- La5AlO9 (P3m1): SevenNet-l3i5 (machine-learned potential) (remark: without LO-TO splitting) highest Γ-point phonon frequency 708 cm-1
- trigonal Se (P3221), +1.6% biaxial strain in the (0001) plane, other dimensions held: PBEsol+D3 (remark: without LO-TO splitting) highest Γ-point phonon frequency 199 cm-1; vs lab value: unstrained Se (chain-structured selenium, P3121): highest zone-centre phonon 236 cm⁻¹ (powder, Raman spectroscopy)
- AlInSb2 (Pmn2_1, orthorhombic): SevenNet-l3i5 (machine-learned potential) (remark: without LO-TO splitting) highest Γ-point phonon frequency 262 cm-1
- GeSiO4 (Cmmm, orthorhombic), -1% isotropic strain within the (100) plane: GGA-PBEsol (remark: without LO-TO splitting) highest Γ-point phonon frequency 894 cm-1